Task: estimate the r2SCAN+rVV10 result for mackinawite (FeS) (P4/nmm) (on the lattice of FeSe) (remark: doubtful).
Answer: bulk elastic modulus 25 GPa
Experiment gives unstrained FeS (P-62c) a bulk modulus of 73 GPa (300 K, compression data).

Q: What does DFT-PBE give for brezinaite (Cr3S4) (C2/m) (remark: not the ground state)?
A: The ΔHf is -0.67 eV/atom.
When Cr3S4 (C2/m) is measured, the formation enthalpy is -599.2 kJ/mol (brezinaite, 298.15 K).

Q: What does PET-MAD-S 1.6 (machine-learned potential) give for Ga2Sb3P3As2 (Imm2)?
A: The cell volume per atom is 24.5 Å³ per atom.

Task: estimate the PET-OMat-S+D3(BJ) (machine-learned potential) result for Bi5SbSe2Te7 (#156) (+0.5% biaxial strain in the (0001) plane).
Answer: cell volume per atom 32.3 Å³ per atom

Q: What does DFT (LDA) give for LiCdF3 (#221)?
A: The cell volume per atom is 15.6 Å³ per atom.

Task: estimate the DFT-r2SCAN result for Hf2Fe4SnC (P4/mmm).
Answer: computed bandgap energy 0.00 eV

Task: estimate the rev-vdW-DF2 result for 1T-NiTe2 (#164).
Answer: ρ_calc 7.676 g/cm^3, average nearest-neighbor distance 2.592 Å, a-axis lattice constant 3.867 Å, unit cell dimension c 5.244 Å and mean Ni-site bond distance (CN = 6) 2.592 Å
Measurements on NiTe2 (P-3m1) find a density of 7.65 g/cm³ (CdI2 type, powder, pycnometric density, pycnometry) and a = 3.869, c = 5.308 Å (melonite, cadmium iodide type).

Q: What does r2SCAN+D3(BJ) give for La2ReO5 (#85)?
A: The bulk elastic modulus is 135 GPa.

Task: estimate the rSCAN result for NbWIr6 (#187).
Answer: electronic density of states near the Fermi level (within about 0.2 eV) 0.434 states/eV per atom

Q: What does DFT-PBEsol give for Sn2CSi (#160)?
A: The electronic density of states near the Fermi level (within about 0.2 eV) is 0.206 states/eV per atom and the average electron speed at the Fermi level is 4.208 10⁵ m/s.

Q: What does DFT-PBE give for CdZnS2 (P3m1) (-0.75% uniaxial strain along [1-100])?
A: The a-axis lattice constant is 3.989 Å, the unit cell dimension c is 6.639 Å, the ρ_calc is 4.367 g/cm^3, the average nearest-neighbor distance is 2.409 Å, the minimum distance from S to its nearest neighbors is 2.350 Å and the d_max from S to its first coordination shell is 2.557 Å.

Task: estimate the DFT-r2SCAN result for cinnabar-type HgSe (#154).
Answer: second-order elastic constant C33 39.17 GPa, second-order elastic constant C44 15.31 GPa, Voigt-Reuss-Hill Poisson ratio ν_VRH 0.229, longitudinal sound speed in the polycrystalline material 1.910 km/s, speed of sound (shear waves, polycrystal) 1.132 km/s and θD from elastic constants 123.2 K
Experiment gives HgSe (F-43m) a Poisson's ratio of 0.361 (isotropic average of measured elastic constants) and a Debye temperature of 151 K (from elastic constants, 10 MHz pulse-echo elastic constants).